Calculated properties

PBEsol predicts that HfFe5 in F-43m has a lowest ω_opt(Γ) (< 0 if imaginary) of 166.5 1/cm.
EAM (force field) gives FePt6Pd in P4/mmm a lowest ω_opt(Γ) (< 0 if imaginary) of 76.84 1/cm.
N12 gives Hf2AlC MAX phase in P63/mmc (remark: without LO-TO splitting) a maximum zone-center phonon frequency (no LO-TO splitting) of 641 1/cm.
mBJ predicts that BaLaNiSbO6 in Cm has a net spin moment of 0.2 μ_B/atom.
r2SCAN predicts that Magnéli phase V8O15 (+2.25% uniaxial strain along [010], other dimensions held) has a net spin moment of 0.4 μ_B/atom.
PBEsol gives MnFePtPd in Imm2 a density of states N(E) averaged over approximately EF ± 0.4 eV of 1.173 states/eV per atom, an arithmetic mean of the Voigt and Reuss shear moduli of 70.87 GPa, a Hill-averaged Young's modulus of 187.5 GPa, an ω_max(Γ) of the simulation cell of 232.7 1/cm, a maximum atom-resolved spin moment of 3.402 μ_B and a Voigt-Reuss-Hill Poisson ratio ν_VRH of 0.323.
r2SCAN gives 51R-silicon carbide in R3m a lattice constant a of 3.078 Å, a cell length c of 128.4 Å, a mass density of 3.225 g cm⁻³, a nearest-neighbor distance averaged over all atoms of 1.884 Å and a smallest separation between any silicon atom and another atom of 1.883 Å. Measurements on it find a = 3.073 Å (51R(1), hexagonal axes) and a density of 3.218 g/cm³ (51R, 300 K).
PET-OMat-S (machine-learned potential) predicts that Ni2CuPb in Pmmn has an E_form of 0.2 eV atom⁻¹.
PBEsol predicts that WTa5Ag2 in P-4m2 has an average volume per atom of 17 A^3/atom.
r2SCAN+D3(BJ) gives C10H10Br4 in P21/c a calculated lowest direct bandgap of 3.243 eV.
MACE-MPA-0 (machine-learned potential) gives ordered Zr0.5Ti2.5S4 in Cmmm an arithmetic mean of the Voigt and Reuss shear moduli of 44.05 GPa, a Hill-averaged Young's modulus of 108.6 GPa, a Voigt-Reuss-Hill Poisson ratio ν_VRH of 0.233, a polycrystalline longitudinal sound velocity of 5.532 km s⁻¹, a S-wave velocity of the polycrystalline material of 3.266 km s⁻¹ and a ΘD (elastic) of 420.1 K.
GAM gives Au3PS4 in P-43m a lowest ω_opt(Γ) (< 0 if imaginary) of -36.32 1/cm.
r2SCAN gives SrSnZr2O6 in R3 (at 4 GPa) an electron effective mass of 0.78 m_0.
EV93 predicts that Na2H4InO4Cl in P4/nmm has an ε∞ (isotropic average) of 2.427, a n_avg (long-wavelength limit, mean over directions) of 1.558 and an extraordinary minus ordinary refractive index of -0.019.
r2SCAN predicts that Ir2Rh4Al3Ga3 in Pmmm (+2.4% uniaxial strain along [100]) (remark: doubtful: the average over energy may be far from the value at the Fermi level itself, and can even change the other way) has a density of states N(E) averaged over approximately EF ± 0.4 eV of 0.314 states/eV per atom.
PBEsol+U predicts that Zn2Hg2SSe3 in P3m1 (+0.8% biaxial strain in the (0001) plane) has an E_strain of 0.833 meV atom⁻¹ and an average in-plane stress (tensile positive) of 0.770 GPa.
TM gives tungsten trisulfide in Pbcn (at 1 GPa) a calculated lowest direct bandgap of 0.794 eV.
r2SCAN+rVV10 gives C12H12Br2Cl2AuN2 in P-1 (+2.4% uniaxial strain along [100]) a calculated band gap Eg of 0.0 eV.
HSE06 predicts that MnPdP in P-62m (spins 120° order) has a net spin moment of 0.0 μ_B/atom.
HSE06+D3 gives CH2ClI in Pna21 an average volume per atom of 21 A^3/atom. In the lab, CH2ClI (Pna21) shows a volume of 20.71 Å³/atom (180 K, diffraction).
r2SCAN+D3(BJ) predicts that ruthenium tetroxide in C2/c has an average volume per atom of 15 A^3/atom.
PET-OMat-S (machine-learned potential) gives K4MgAsP in R3m an average volume per atom of 39 A^3/atom.
r2SCAN predicts that Ba2HfTaO6 in P4/mmm has a lowest ω_opt(Γ) (< 0 if imaginary) of 91.38 1/cm.
r2SCAN gives platinum(II,IV) oxide in Pm-3n (-1% uniaxial strain along [001]) a mass density of 12.27 g cm⁻³, a nearest-neighbor distance averaged over all atoms of 1.979 Å, a smallest first-neighbour distance of oxygen of 1.979 Å, a first-shell O bond distance (max.) of 1.983 Å and an average strain perpendicular to the loading direction of 0.352 %. When unstrained Pt3O4 (cubic) is measured, the density is 12.3 g/cm³.
HSE06+D3 predicts that SiP2O6F2 in P-3 (-1.5% biaxial strain in the (0001) plane) has an average volume per atom of 12 A^3/atom.
HSE06 predicts that Y2TiPd6 in P6/mmm (remark: doubtful: it includes the strain energy of another functional's geometry) has an E_form of -0.6 eV atom⁻¹.
SevenNet-l3i5 (machine-learned potential) predicts that Ba3NiN2O in P4/mmm has an arithmetic mean of the Voigt and Reuss shear moduli of 21.79 GPa, a Hill-averaged Young's modulus of 57.94 GPa, a c11 of 86.60 GPa, a c12 of 42.10 GPa, a c13 of 37.71 GPa and a c33 of 103.2 GPa.
r2SCAN predicts that Ba3Sc4O9 in R-3 (-2% biaxial strain in the (0001) plane) (remark: doubtful: the cell's symmetry or starting geometry may have kept it from a lower structure) has a calculated lowest direct bandgap of 4.196 eV.
PET-OMat-S (machine-learned potential) gives TaCu2Al in P63/mmc an average volume per atom of 14 A^3/atom.
PBEsol predicts that ZnSnHg4S2Se4 in Cm has a hole conductivity effective mass (directional harmonic mean) of 0.672 m_0.
PBEsol+DMFT predicts that copper(II) hexafluorosilicate in P-1 (on the lattice of CuGeF6) has a largest long-lived d-shell local moment in the paramagnetic state of 0.972 μ_B and a largest unscreened (instantaneous) d-shell local moment of 0.986 μ_B.
r2SCAN gives BaLa2MnS5 in I4/mcm (spins ferromagnetic) a maximum atom-resolved spin moment of 4.202 μ_B. As measured, BaLa2MnS5 (I4/mcm) has an ordered moment of 4.21 μB (for Mn, 7 K, powder neutron diffraction).